HfV2Si6 in C222; PET-OMAD-S (machine-learned potential); atomic volume: 14 Å³/atom
α-Cr; PBE (remark: doubtful); C44: 100.5 GPa; VRH Poisson's ratio: 0.291; speed of sound (longitudinal, polycrystalline): 7.557 km s⁻¹; isotropic aggregate VS: 4.100 km s⁻¹; ΘD (elastic): 602.6 K [lab value: C44 = 99 GPa (bcc, 298 K), Poisson's ratio = 0.21 (polycrystal, 295 K), longitudinal speed of sound = 6.6 km/s (ultrasonic), transverse speed of sound = 4005 m/s (293 K), Debye temperature = 630 K (compiled low-temperature limit)]
MgZnGe₂O₄ in Cm, No. 8; MACE-MPA-0 (machine-learned potential); atomic volume: 14 Å³/atom
Sb₄Se₃Te₃, 2D slab, +4.5% equibiaxial in-plane strain; HSE06@PBE; calculated direct band gap: 1.305 eV
CuO₂ in Fd-3m, No. 227, under 8 GPa; PBE; DOS within ~0.4 eV of EF: 0.785 states/eV per atom; near-EF spin polarization: 60.73 %; largest local spin magnetic moment μ_spin: 0.345 μB
LuAl₂GaO₆ in R3, No. 146; SevenNet-l3i5 (machine-learned potential); lowest zone-center optical phonon frequency (negative if imaginary): 143.7 cm-1
perovskite-type LuRh₃B; r2SCAN; DOS within ~0.2 eV of EF: 0.651 states/eV per atom
Ru₅Pt in Pmmn, No. 59, +1.5% (001) biaxial strain; SCAN; DOS within ~0.4 eV of EF: 0.932 states/eV per atom
Pt₃Zn₅ in Pmm2, No. 25, +0.75% (001) biaxial strain; PBE; atomic volume: 15 Å³/atom
bct In; PBE+SOC; DOS within ~0.2 eV of EF: 0.436 states/eV per atom; average band velocity magnitude at EF: 15.06 10⁵ m/s
WGeSi in I4mm, at 12 GPa; PBEsol; lowest zone-center optical phonon frequency (negative if imaginary): 206.7 cm-1
Ba₂AsNbO₆ in P4/mmm, No. 123; PBEsol; volumetric mass density: 6.471 g/cm³; avg. NN distance rNN: 2.169 angstrom; unit-cell parameter a: 4.081 angstrom; c lattice constant: 8.294 angstrom; mean bond length between the As site and its 6 nearest neighbours: 2.094 angstrom
Rb₃VO₃ in P2₁/c, No. 14; PBE+U; unit-cell parameter a: 7.082 angstrom; length of lattice vector b: 11.86 angstrom; c lattice constant: 7.347 angstrom; conventional-cell β: 99.90 deg
HfSiSe in P4/nmm, No. 129, with the lattice vectors of HfSiTe; PBE+D3(BJ); avg. NN distance rNN: 2.727 angstrom; mean bond length between the Se site and its 4 nearest neighbours: 2.807 angstrom
SrCaTi₂O₆ in I-42m, No. 121, -1.2% (001) biaxial strain; r2SCAN; atomic volume: 11 Å³/atom
Ti₂TaNbN₄ in P2/m, No. 10; PBE; unit-cell parameter a: 5.300 angstrom; length of lattice vector b: 3.054 angstrom; c lattice constant: 5.338 angstrom; volumetric mass density: 8.667 g/cm³; avg. NN distance rNN: 2.148 angstrom; conventional-cell β: 109.3 deg